Calculated properties

| Formula | Space group | System | Functional | Result | measured |
|---|---|---|---|---|---|
| L10 CoPt | - | - | BLYP | density of states within about 0.4 eV of the Fermi energy 1.187 states/eV per atom; spin polarization near E_F -59.67 %; maximum atom-resolved spin moment 1.853 μ_B | ordered moment = 1.7 μB (for Co, on a powder) |
| Mg4La5Al | P4/mmm | neutral Mg-on-Al antisite, 40-atom cell | OFR2 | density of states within about 0.4 eV of the Fermi energy 1.009 states/eV per atom | - |